## Heusler SnCo2Sc
PBEsol results
lowest ω_opt(Γ) (< 0 if imaginary): 186.1 cm^-1

## PbSnO3 (R-3c)
GW (G0W0@PBE) results
theoretical electronic band gap: 2.99 eV
experimental value: PbSnO3 (Fd-3m): band gap 2.8 eV (powder, UV-vis diffuse reflectance)

## Rb4TeSeS4 (Cm), at the lattice parameters of Cs4TeSeS4
HSE06 results
remark: without LO-TO splitting
highest optical phonon frequency at Γ: 387 cm^-1

## AsTe2 (C2/m), at the lattice parameters of SbTe2
HSE06+D3(BJ) results
theoretical minimum direct energy gap: 0.427 eV

## Z-phase CrNbN, strained +4.5% in shear between [100] and [001]
HSE06 results
electronic density of states near the Fermi level (within about 0.2 eV): 0.302 states/eV per atom
strain energy per atom: 10.07 meV per atom
τ: 6.527 GPa

## Nb2Ge3 (I4/mmm)
HSE06 results
theoretical electronic band gap: 0.00 eV

## In5AlP4As2 (P3m1)
mTASK results
hole effective mass mh* harmonically averaged over directions: 0.275 m₀

## ordered Sn0.1Ge0.3Si0.6 (Imm2), +1.5% biaxial strain parallel to (100)
HSE06 results
theoretical electronic band gap: 0.54 eV

## alpha-cristobalite gallium phosphate
HSE06+BSE results
binding energy of the first direct exciton: 1.136 eV
n(589 nm) with excitonic effects: 1.642
experimental value: GaPO4 (quartz type, P3121): refractive index 1.603 (at 589 nm)

## Al5Ga2P4Sb3 (R3m)
SevenNet-l3i5 (machine-learned potential) results
remark: without LO-TO splitting
highest optical phonon frequency at Γ: 408 cm^-1

## Li2O (Pnma)
HSE06 results
theoretical electronic band gap: 7.51 eV
experimental value: Li2O (Fm-3m): band gap 8.0 eV (single crystal)

## Pd6Ge2S (P-62m)
PBEsol results
electrical resistivity at 300 K: 29.4 μΩ cm

## SrMgPdSnGe (C2221)
PBEsol results
theoretical electronic band gap: 0.00 eV

## ordered Sn0.5Ge0.5O (P4/nmm), +2% [100] uniaxial strain
rev-vdW-DF2 results
theoretical electronic band gap: 1.06 eV

## Sn3Si7 (I-4m2), -1% biaxial strain in the (001) plane
LDA results
mean atomic volume: 23.1 Å^3/atom

## Mg4RbP2As (P4/mmm)
r2SCAN results
effective mass of electrons: 0.38 m₀